DFT results

Formula; Space group; Case; Method; Remark; Result; measured
Al3CoSc2; P6_3/mmc; -; PBE; -; "unit-cell parameter a 5.291 Å; c-axis length 8.270 Å"; -
Zr2MnCuF11; C2/m; -; PBE+U; -; mean atomic volume 15.0 Å^3/atom; -
Ti4Si3Ge; P2/m; -; PBE; -; Debye temperature from elastic constants 460.7 K; -
GaAlIn2N4; Cm; -1% (100) biaxial strain; PBEsol; -; mean atomic volume 12.9 Å^3/atom; -
CdCl2; R-3m; -; r2SCAN+rVV10; -; mean atomic volume 24.7 Å^3/atom; volume = 24.94 Å³/atom (diffraction)
BiBa3NaO6; R-3c; [1-100] axis strained uniaxially by +1%; LDA; -; electron band mass 0.50 m_0; -
TiZrHfSiO8; P2; +2% (100) biaxial strain; PBE; doubtful; reciprocal of the direction-averaged inverse hole effective mass 3.290 m_0; -
HfZrO4; P-4m2; +1.6% biaxial strain in the (001) plane; PBE; -; theoretical Eg^dir 4.070 eV; -
Ga5PAs4; Cm; -; PBEsol+D3(BJ); doubtful: it includes the strain energy of another functional's geometry; ΔHf -0.30 eV atom⁻¹; -
Ni3RuSi8; C2/m; -; PET-OMat-S (machine-learned potential); -; "modulus of rigidity (Hill average) 41.08 GPa; E_VRH 113.4 GPa; Poisson's ratio νH in the Hill approximation 0.380; speed of sound (longitudinal, polycrystalline) 6.498 km s⁻¹; isotropic aggregate VS 2.855 km s⁻¹; Debye temperature from elastic constants 400.3 K"; -
cubic WO3; -; -; r2SCAN; -; theoretical Eg^dir 2.020 eV; WO3 (P21/c): smallest direct gap = 3.5 eV (direct optical gap, photoelectrochemical)
HgCdSe2; P3m1; [1-100] axis strained uniaxially by +0.75%; Stillinger-Weber (force field); -; "elastic strain energy 0.316 meV/atom; uniaxial stress σ (positive in tension) 0.494 GPa"; -
Al8Cu3Ir; C222; (001)-plane biaxial strain: +3%, cell clamped out of plane; r2SCAN; -; "DOS near EF (about ±0.4 eV) 0.385 states/eV per atom; avg. in-plane stress (+ = tension) 7.457 GPa"; -
AlSc4YN6; P4mm; -; PBEsol; -; ΔHf -1.81 eV atom⁻¹; -
SnTiS2Se2; Cm; [100] axis strained uniaxially by -3.6%; PET-OMat-S (machine-learned potential); -; mean atomic volume 23.7 Å^3/atom; -
Ga2AlIn3Se6; -; 2D form, +4.8% in-plane biaxial strain; rVV10; -; electron band mass 0.17 m_0; -
In3Pd4Au; P-6m2; -; LDA; doubtful; DOS near EF (about ±0.2 eV) 0.596 states/eV per atom; -
TiF2Cl2; Cmmm; -; r2SCAN; doubtful; reciprocal of the direction-averaged inverse hole effective mass 1.515 m_0; -
GaSc2YN4; I4/mmm; -; MACE-MPA-0 (machine-learned potential); -; mean atomic volume 11.9 Å^3/atom; -
wurtzite MgS; -; -1.6% (0001) biaxial strain; PBEsol; -; mean atomic volume 22.2 Å^3/atom; unstrained MgS (Fm-3m): volume = 17.61 Å³/atom (diffraction)
Cd2Hg2SeTe3; Pmmm; -; LDA; -; mean atomic volume 25.6 Å^3/atom; -
Cd5Se4Te; I-4m2; -; PBE; -; reciprocal of the direction-averaged inverse hole effective mass 0.147 m_0; -
Ag2Cl; P-3m1; -; LDA; -; "electronic DOS g(EF) 0.182 states/eV per atom; Fermi-surface average of vF 8.375 10⁵ m/s"; -
SnGe3O8; Cmmm; -; PBEsol; -; ΔHf -1.73 eV atom⁻¹; -